We ran LAK on AlRhTi2 [P4/mmm] and found that its calculated band gap is 0.00 eV. We ran AM05 on a 2D slab of Sn3HfS7Se and found that its calculated band gap is 0.60 eV. As measured, SnO2 (phase not stated) has a band gap of 3.6 eV (macroscopic bulk). When fluorite-type SnO2 is calculated with BLYP, the calculated band gap is 0.00 eV. We ran PBEsol on MoFeBa2Se6 [I4/m] (external pressure of 3 GPa) (remark: doubtful) and found that its calculated band gap is 0.00 eV. We ran PBE+D3(BJ) on In2GaAl2As5 [R3m] (-3% biaxial strain in the (11-20) plane) and found that its calculated band gap is 0.23 eV. We ran PBEsol on weberite-type TaY3O7 [C222_1] and found that its calculated band gap is 3.49 eV. We ran r2SCAN on NbTaCN [P4/mmm] (+1.2% (001) biaxial strain) and found that its calculated band gap is 0.00 eV. In the lab, BN (R3m) shows an optical gap of 5.95 eV (3-layer polytype, 8 K, micro-photoluminescence). We ran HSE06@PBE on r-BN [R3m] and found that its calculated band gap is 5.39 eV. We ran LAK on Pb2RuTaO6 [Pmm2] and found that its calculated band gap is 0.00 eV. We ran RPBE on Si2As3PO14 [P1] (-1% (001) biaxial strain) and found that its calculated band gap is 2.80 eV. When HgMnSSe [P3m1] (external pressure of 1 GPa) is calculated with PBE, the calculated band gap is 0.00 eV. When ordered Mg0.5Zn0.5S0.5Se0.5 [R3m] is calculated with HSE06@PBE, the calculated band gap is 2.99 eV. We ran r2SCAN+D4 on Li4SiCS6 [C2] and found that its calculated band gap is 1.33 eV. We ran HSE06@PBE on InGaSe2 [R3m] (on the lattice of InGaS2) and found that its calculated band gap is 1.29 eV. When ordered CuIn0.5Ga0.5O2 [P-3m1] is calculated with PBE0, the calculated band gap is 2.67 eV. When Sn3Ge4Te7 [C2/m] (-3% (010) biaxial strain) is calculated with revTPSS, the calculated band gap is 0.00 eV.